Simulation summary

crystal; symmetry; case; experimental value; method; remark; calculated E_gap [eV]
orthorhombic Al6S2OSe6; Imm2; -; -; evGW@r2SCAN; -; 4.9
BaSe; P63/mmc; -; BaSe (Fm-3m): band gap = 3.58 eV; evGW0@r2SCAN; -; 3.1
brannerite-type ZnV2O6; -; +2% strain along [001], no Poisson relaxation; unstrained ZnV2O6 (C2/m): band gap = 2.09 eV (powder, diffuse reflectance); HSE12; -; 4.1
CdZnGe2As4; I-4; +0.8% uniaxial strain along [001]; -; optPBE-vdW; -; 0.0
monoclinic In3Ga3S2Te4; Cm; -; -; r2SCAN meta-GGA; -; 1.2
monoclinic C10H4Cl4N2O2; C2/c; at a pressure of 3 GPa; -; r2SCAN meta-GGA; -; 2.6
tetragonal PuPt2Si2; P4/nmm; +1.5% biaxial strain parallel to (001); -; HSE06 hybrid DFT; not the ground state; 0.0
trigonal Ta2SnS2Se4; P3m1; -; -; r2SCAN+D3(BJ); -; 0.0
triclinic C6H11NO5; P1; at a pressure of 1 GPa; -; DD-PBE0; -; 8.8
tetragonal Co4AgRu5; P4/mmm; -; -; rev-vdW-DF2; -; 0.0
monoclinic Ti4Ni4GeSi3; Pm; +1% strain along [100], no Poisson relaxation; -; DFT (PBEsol); -; 0.0
orthorhombic C2N2Se3; Pnma; -; -; r2SCAN+D4; -; 2.2
hexagonal YTi3N4; P6_3/mmc; -; -; HSE12s; -; 0.0
rhombohedral In3GaSe3S; R3m; shear strain of +2.4% between the [11-20] and [0001] directions; -; HSE06+D3(BJ); -; 1.3
triclinic Si6H16O4P2; P-1; -; -; DD-r2SCANH; -; 5.9
trigonal InBiSSe2; P3m1; -; -; r2SCAN meta-GGA; -; 1.1
cubic Rb2TaBr6; Fm-3m; in the K2TaBr6 lattice; -; r2SCAN meta-GGA; -; 0.0
orthorhombic YInPt2O7; Imma; -; -; v2-sregTM; -; 2.0
orthorhombic BaPb2; Pnma; -; -; DFT (PBEsol); -; 0.0
SnPd2Te3Se3; P3m1; -; -; HSEsol; -; 0.0
monoclinic CaCoS2O8; C2/m; -1% [100] uniaxial strain; -; HSE06 hybrid DFT; -; 5.0
Ca2ZrS2Se2; I4/mmm; -; -; r2SCAN+rVV10; -; 0.2
Ti2AlC MAX phase; P6_3/mmc; -3% [1-100] uniaxial strain; unstrained Ti2AlC (MAX phase, P63/mmc): band gap = 0 eV (a metal, no gap); MS-PBEl; -; 0.0
AlSBr; P21/m; -; -; GW (G0W0@r2SCAN); -; 5.6
monoclinic MgCd3Hg2Te6; C2; -; -; HSE06 hybrid DFT; -; 1.2
SnSi3; P-4m2; -; -; DFT-LDA; doubtful: the gap is so narrow that the bands may be crossed or inverted; 0.1
orthorhombic MnFe4Co3; Pmm2; -; -; HSEsol; doubtful: it relaxed to a cell whose proportions differ from the given one's by over 8%; 0.0
BaCaCuZn4Ge3; P-4m2; +3% biaxial strain in the (001) plane, other dimensions held; -; HSE06 hybrid DFT; -; 0.0
hexagonal Sn2TeSe; P-6m2; -; -; HSE06 hybrid DFT; -; 0.0
tetragonal BaCo6As2; P4/mmm; +2.4% biaxial strain parallel to (001); -; PBEsol+DMFT; -; 0.0
tetragonal Fe6InSb; P4/mmm; -; -; HSE12s; -; 0.0
tetragonal CaMnO2; P4/mmm; all spins aligned parallel; -; HSE06 hybrid DFT; -; 0.0